Simulation summary

Task: estimate the TASK result for a Ge(O) center (5-fold site) in Ba4Ta2O9 in P63/m, #176 (1 out of 18).
Answer: calculated largest energy gap near the Fermi level 2.277 eV and calculated HOMO-LUMO energy gap ΔEHL 1.468 eV

Q: What does HSEsol give for a 2D form of InAsS3?
A: The calculated largest energy gap near the Fermi level is 1.573 eV and the calculated HOMO-LUMO energy gap ΔEHL is 1.573 eV.

Task: estimate the MS1 result for a Bi(Ag) center in AgAlS2 in P3m1, #156 (1 out of 9).
Answer: calculated largest energy gap near the Fermi level 0.869 eV and calculated HOMO-LUMO energy gap ΔEHL 0.073 eV
As measured, undoped AgAlS2 (chalcopyrite, I-42d) has a band gap of 3.13 eV.

Q: What does r²SCAN+SOC give for a neutral Vac(S) center (next to 3 Cd and 1 Zn) in Cd2HgZnS4 in P1, #1 (supercell of 32 atoms)?
A: The calculated largest energy gap near the Fermi level is 1.559 eV and the calculated HOMO-LUMO energy gap ΔEHL is 1.559 eV.

Q: What does DD-PBE0 give for Sn substituting for Si in Zn2GeSiP4 in I-4 (1 in 4)?
A: The calculated largest energy gap near the Fermi level is 1.658 eV and the calculated HOMO-LUMO energy gap ΔEHL is 1.658 eV.

Q: What does DFT-r2SCAN give for an In(Hg) center in K2HgSnSe4 in I-42m, #121 (1 out of 4)?
A: The calculated largest energy gap near the Fermi level is 1.616 eV.
As measured, undoped K2HgSnSe4 (tetragonal) has a band gap of 2.01 eV.

Task: estimate the HISS result for CaLa2O4 in Fd-3m, #227.
Answer: calculated largest energy gap near the Fermi level 5.943 eV and calculated HOMO-LUMO energy gap ΔEHL 5.943 eV

Task: estimate the DFT-HSE06 result for a neutral Vac(O) center (next to 2 Al, 1 Ga and 1 Mg) in MgZnGa2Al2O8 in Imm2, #44 (supercell of 28 atoms).
Answer: calculated largest energy gap near the Fermi level 3.533 eV and calculated HOMO-LUMO energy gap ΔEHL 3.533 eV

Q: What does DFT-HSE06 give for a neutral Sc vacancy (site 1 of 2) in YSc2In3N6 in P4mm (48-atom cell)?
A: The calculated largest energy gap near the Fermi level is 0.696 eV, the calculated HOMO-LUMO energy gap ΔEHL is 0.000 eV, the M_tot per cell is 3 μ_B and the largest single-site spin moment (m_max) is 0.682 μ_B.

Task: estimate the r²SCAN0 result for Ge8SSe3Te4 in Pm, #6.
Answer: calculated largest energy gap near the Fermi level 1.475 eV and calculated HOMO-LUMO energy gap ΔEHL 1.475 eV

Task: estimate the DFT-HSE06 result for TaNbO5 in Cc, #9.
Answer: calculated largest energy gap near the Fermi level 4.394 eV and calculated HOMO-LUMO energy gap ΔEHL 4.394 eV

Task: estimate the DFT-HSE06 result for MgCdSeTe in R3m, #160.
Answer: calculated largest energy gap near the Fermi level 1.808 eV and calculated HOMO-LUMO energy gap ΔEHL 1.808 eV

Task: estimate the DD-RSH-CAM result for a Te(P) center in SnPS3 in P21/c, #14 (1 out of 8) (remark: doubtful).
Answer: calculated largest energy gap near the Fermi level 1.326 eV

Q: What does DSH give for a Na(Ta) center in B-Ta2O5 in C2/c, #15 (1 out of 8)?
A: The calculated largest energy gap near the Fermi level is 3.776 eV, the calculated HOMO-LUMO energy gap ΔEHL is 3.776 eV, the M_tot per cell is 4 μ_B and the largest single-site spin moment (m_max) is 1.393 μ_B.
Measurements on undoped Ta2O5 (phase not stated) find a band gap of 4.0 eV (approximate).

Task: estimate the mTASK result for a Br(Te) center in ZnTe in P6422, #181 (1 out of 12).
Answer: calculated largest energy gap near the Fermi level 1.652 eV and calculated HOMO-LUMO energy gap ΔEHL 0.000 eV
Experiment gives undoped ZnTe (F-43m) a band gap of 2.39 eV (2 K).

Task: estimate the DFT-HSE06 result for a neutral W(i) center in CuInW2O8 in P2, #3 (supercell of 24 atoms).
Answer: calculated largest energy gap near the Fermi level 1.219 eV, calculated HOMO-LUMO energy gap ΔEHL 1.219 eV and M_tot per cell 2 μ_B